HSE06 predicts that Cd4Se2STe in Pm has an enthalpy of formation of -0.71 eV/atom. PBEsol+DMFT gives trigonal Hf2VSe4Te2 in P3m1, no. 156 a max. long-lived d moment (PM state) of 1.434 μ_B, a highest instantaneous on-site magnetic moment of the d electrons of 2.230 μ_B and a quasi-particle mass in units of the bare band mass of 2.478. HSE06 predicts that rhombohedral MoTiCN in R3m, no. 160 (at 7.5 gigapascals) has a calculated Eg of 0.00 eV. PET-OMat-S (machine-learned potential) predicts that orthorhombic Ti5Mo3 in Pmm2, no. 25 has a bulk elastic modulus of 135 GPa. PBEsol predicts that orthorhombic Ca2MgTe3 in Cmcm, no. 63 has a one-third of the trace of the high-frequency dielectric tensor of 5.589 and a direction-averaged n(0) of 2.364. PET-OMat-S (machine-learned potential) predicts that orthorhombic CaSn3Se4 in Cmmm, no. 65 has an enthalpy of formation of -0.81 eV/atom. PBEsol gives rhombohedral Ir2NiPt2 in R-3m, no. 166 an elastic stiffness c13 of 189.3 GPa, an elastic stiffness c33 of 489.7 GPa, an elastic stiffness c44 of 127.3 GPa, a maximum spin magnetic moment on a single atom of 0.424 μ_B, a ν_VRH of 0.299 and an aggregate compressional wave velocity VP of 4.965 km/s. HSE12 gives MnNi3Ga2 in P-3m1 (remark: doubtful) a volume per atom of 12.5 Å^3/atom. r²SCAN gives Ca3PbF8 in Pm-3m (+1.6% biaxial strain in the (001) plane) a volume per atom of 14.7 Å^3/atom. PET-OMAD-S (machine-learned potential) gives LaTaO4 in I41/amd a volume per atom of 16.8 Å^3/atom. In the lab, LaTaO4 (Cmc21) shows a volume of 13.61 Å³/atom (diffraction). PBEsol predicts that hexagonal Mg2PtSn in P6_3/mmc, no. 194 has a volume per atom of 19.3 Å^3/atom. r2SCAN+D3(BJ) gives AgInTeSe in I212121 a calculated Eg of 0.49 eV. GW (G0W0 from r2SCAN) predicts that orthorhombic B3N2P in C222, no. 21 has a calculated minimum direct band gap of 2.557 eV. r²SCAN gives cubic FeGaSn in F-43m, no. 216 (remark: not the ground state; doubtful) a lowest Γ-point phonon frequency excluding acoustic modes (imaginary reported as negative) of 153.0 cm⁻¹. BEEF-vdW gives orthorhombic Ca2Pd4SiGeBi2 in Amm2, no. 38 a volume per atom of 22.6 Å^3/atom. r²SCAN gives rhombohedral ZnIn2GeO6 in R-3, no. 148 a volume per atom of 11.1 Å^3/atom. PBEsol gives orthorhombic BeZn4Se3Te2 in Imm2, no. 44 a hole effective mass (harmonic mean over directions) of 0.231 m0, a shear modulus (VRH average) of 29.27 GPa, a Young's modulus (Voigt–Reuss–Hill average) of 75.62 GPa, a ν_VRH of 0.292 and an aggregate compressional wave velocity VP of 4.283 km/s. optB88-vdW predicts that monoclinic ordered Cs0.4Li0.6At in C2/m, no. 12 has an enthalpy of formation of -1.44 eV/atom. HISS gives hexagonal Ti4MgC2P in P-6m2, no. 187 a DOS within ~0.2 eV of EF of 0.427 states/eV per atom. r2SCAN+SOC gives Y6AlGaN2 in Fm-3m a calculated Eg of 0.00 eV. GAM predicts that tetragonal Hf3SnO8 in I-42m, no. 121 has a volume per atom of 11.7 Å^3/atom. HSE06 predicts that hexagonal HfAgIn in P6_3/mmc, no. 194 (in the unit cell of HfPdIn) has a DOS within ~0.2 eV of EF of 0.457 states/eV per atom. PET-MAD-S 1.6 (machine-learned potential) predicts that monoclinic CuCdAlSe3 in Cm, no. 8 has an enthalpy of formation of -0.74 eV/atom. rigid-ion Morse (force field) gives tetragonal ordered Mg0.25Zn0.75O in P-4m2, no. 115 (+1% (001) biaxial strain) a total energy per atom referenced to zero strain of 0.512 meV per atom and an average of the two in-plane principal stresses (tension taken as positive) of 0.677 GPa.